Calculated properties

Crystal  Symmetry  Case  Method  Remark  Result  expt.
BaHf2O6Pb  Pmm2  -  DFT (PBEsol)  doubtful  mean atomic volume 14.2 Å³ per atom  -
CaCdAlSi2  P3m1  -  MACE-MPA-0 (machine-learned potential)  -  Hill shear modulus 26.15 GPa; E_VRH 66.54 GPa; elastic constant C11 85.56 GPa; elastic constant C12 30.76 GPa; elastic constant C13 29.13 GPa; elastic constant C33 88.73 GPa  -
In2TeS  R-3m  -  DFT (PBE)  -  DOS within ~0.2 eV of EF 0.511 states/eV per atom; mean Fermi velocity ⟨vF⟩ 6.805 10⁵ m/s  -
Pb4Se7Sn3  R-3m  -  vdW-DF  -  formation energy -0.63 eV atom⁻¹  -
W3MoO12  Pmm2  -  MACE-MPA-0 (machine-learned potential)  -  lowest optical phonon frequency at Γ (imaginary shown as negative) -83.81 cm-1  -
Al2SeS  -  sheet, +3% biaxial strain in its plane  DFT (PBEsol)  -  effective mass of electrons 0.43 m_e  -
BaBiO2Cl  Cmcm  -  HSEsol  -  theoretical energy band gap 4.40 eV  band gap 3.71 eV (powder, UV-vis diffuse reflectance)
ordered Si0.5Ge0.5  I-4m2  -  GLLB-SC  -  effective mass of electrons 0.27 m_e  -
K2BrI  P4/mmm  -  PET-MAD-S 1.6+D3(BJ) (machine-learned potential)  -  Hill shear modulus 7.71 GPa; E_VRH 19.78 GPa; elastic constant C11 41.32 GPa; elastic constant C12 2.20 GPa; elastic constant C13 2.45 GPa; elastic constant C33 39.28 GPa  -
AgCu3Ni2Sn2  Pmm2  -0.75% axial strain in the [100] direction  PET-OMat-S (machine-learned potential)  -  E_strained − E_unstrained 0.204 meV atom⁻¹; uniaxial stress (tension positive) -0.510 GPa  -
CoFe3Ni5Pd3  Pmm2  -  MACE-MPA-0 (machine-learned potential)  -  mean atomic volume 12.5 Å³ per atom  -
GeSc4Te7  P-3m1  -  rev-vdW-DF2  -  effective mass of electrons 0.61 m_e  -
CHfNTi  R-3m  +1% axial strain in the [11-20] direction  DFT (PBE)  -  DOS within ~0.2 eV of EF 0.314 states/eV per atom  -
Co2Fe2Ni  C2/m  under an applied pressure of 5 GPa  SevenNet-0 (machine-learned potential)  -  mean atomic volume 10.5 Å³ per atom  -
ZnS  P63mc  +1.6% biaxial strain in the (11-20) plane  DFT (PBEsol)  -  reciprocal of the direction-averaged inverse hole effective mass 0.511 m_e; E_strained − E_unstrained 3.898 meV atom⁻¹; direction-averaged in-plane stress σip (positive for tension) 2.243 GPa  unstrained ZnS (phase not stated): hole mass 0.59 m_e
α-quartz SiO2  P3121  -  r2SCAN meta-GGA  doubtful  mean atomic volume 12.7 Å³ per atom  volume 12.58 Å³/atom (diffraction)
CuF4Ni  Cmmm  -1.5% axial strain in the [100] direction  DFT (PBE)  doubtful  largest F–ligand distance in the first coordination shell 2.108 Å; mean transverse strain ε_trans 0.371 %  -
Ti2TaNbRu4  P4/mmm  -  LDA (VWN)  -  theoretical energy band gap 0.00 eV  -
AsAuCa2  Fm-3m  biaxially strained by +1.5% in the (110) plane  DFT (PBE)  -  lowest optical phonon frequency at Γ (imaginary shown as negative) 53.60 cm-1  -
ordered In0.5Ga0.5Se  I222  -0.5% axial strain in the [010] direction  MACE-MPA-0 (machine-learned potential)  -  mean atomic volume 26.7 Å³ per atom  -
BiCuO2  P4mm  -  PBE+D3(BJ)  -  ρ 8.944 g/cm³; mean nearest-neighbour (NN) spacing 2.120 Å; lattice parameter a 4.050 Å; lattice constant c 3.447 Å; average of the 4 shortest interatomic distances from the Cu site 2.052 Å  -
CNdRh3  Pm-3m  -  DFT (PBEsol)  -  mean atomic volume 14.2 Å³ per atom  -
Al2N6Sc3Y  Cm  -  r2SCAN meta-GGA  -  effective mass of electrons 0.69 m_e  -
LaMnZn2  P4/mmm  (001)-layered antiferromagnetic order  PW91  doubtful: it includes the strain energy of another functional's geometry  energy referenced to the solution from a ferromagnetic initial guess 1.08 meV per Mn atom  -